PET-OMat-S (machine-learned potential) gives intermetallic AgMg3Zn2 (space group Amm2) an atomic volume of 18.2 Å3/atom.
SevenNet-l3i5 (machine-learned potential) gives the copper vanadium sulfide Cu3VS4 (space group P-43m) an atomic volume of 17.8 Å3/atom. In the lab, it shows a volume of 19.59 Å³/atom (diffraction).
MACE-MPA-0 (machine-learned potential) predicts that Pd3CuIn2 (space group P4/mmm) has an atomic volume of 16.5 Å3/atom.
r²SCAN predicts that the radium beryllium phosphide RaBe2P2 (space group I4/mmm) has an atomic volume of 18.9 Å3/atom.
PBEsol predicts that high-pressure orthorhombic FeP4 has an atomic volume of 13.7 Å3/atom. Experimentally, it has a volume of 14.13 Å³/atom (diffraction).
r²SCAN+rVV10 gives Mo2GaC MAX phase (space group P63/mmc) (+1% biaxial strain in the (0001) plane) an atomic volume of 13.2 Å3/atom.
r²SCAN predicts that intermetallic PdAg (space group P-6m2) has an atomic volume of 16.0 Å3/atom.
MS-PBEl gives the sodium tantalum sulfide Na3TaS4 (space group I-42m) an atomic volume of 29.1 Å3/atom.
BEEF-vdW gives the iron boride FeB2 (space group R-3m) an atomic volume of 7.6 Å3/atom. When FeB2 (P6/mmm) is measured, the volume is 8.12 Å³/atom (diffraction).
SevenNet-l3i5 (machine-learned potential) gives Nb8In (space group Fmmm) an atomic volume of 18.7 Å3/atom.
PET-OMat-S (machine-learned potential) gives high-temperature Ru2Ge3 (+3% biaxial strain in the (001) plane) an atomic volume of 16.2 Å3/atom. When unstrained Ru2Ge3 (P-4c2) is measured, the volume is 14.76 Å³/atom (diffraction).
WC predicts that the gold gallium selenide AuGaSe2 (space group P42/m) has an atomic volume of 29.1 Å3/atom.